Compound	Space group	System	Theory	Remark	Result	experiment
SrZnGa$_2$	Cmcm	-	MACE-MPA-0 (machine-learned potential)	without LO-TO splitting	maximum zone-center phonon frequency (no LO-TO splitting) 177 cm⁻¹	-
Ta$_2$TiNb$_3$C$_6$	P3m1	-	GGA-PBEsol	-	calculated energy gap 0.00 eV	-
MgTl$_2$P$_2$	P6$_3$/mmc	-	PBEsol+D3(BJ)	-	density of states within about 0.2 eV of the Fermi energy 0.183 states/eV per atom	-
MnFe$_2$PtNi$_2$	P2/m	-	AM05	-	density of states within about 0.2 eV of the Fermi energy 0.808 states/eV per atom; spin polarisation of the electronic states near the Fermi level -18.67 %; largest single-site spin moment (m$_{max}$) 2.782 Bohr magnetons	-
Ga$_2$TeSe$_2$	P1	-2.4% (001) biaxial strain	SevenNet-l3i5+D3(BJ) (machine-learned potential)	-	mean atomic volume 25.8 Å^3/atom	unstrained Ga2TeSe2 (I41md): volume = 28.26 Å³/atom (diffraction)
KCa$_2$BiO$_5$	Immm	-	DFT-LDA	doubtful	harmonic average of the effective mass of holes over crystal directions 2.026 m₀	-
Ni5In2	Cccm	-	r²SCAN	-	mean atomic volume 13.3 Å^3/atom	-
Ga4B2N4AsP	Cm	-	mBEEF	-	electron effective mass m* 0.22 m₀	-
Hf$_2$CAs	P6$_3$/mmc	+2% (0001) biaxial strain	HISS	-	mean atomic volume 16.1 Å^3/atom	-
MgMn$_2$SiO$_6$	R3	-	r²SCAN	not the ground state	mean atomic volume 9.5 Å^3/atom	-
Ba3Sn5	Cmcm	+2% biaxial strain in the (001) plane	r²SCAN	-	elastic strain energy 5.085 meV atom⁻¹; mean in-plane normal stress in the tension-positive convention 1.217 GPa	-
CaSeF6	C2/m	-	r²SCAN	-	volumetric mass density 2.900 g cm⁻³; a-axis length 9.717 Å; lattice constant b 5.938 Å; c 5.627 Å; interaxial angle β in the conventional cell 124.7 °	-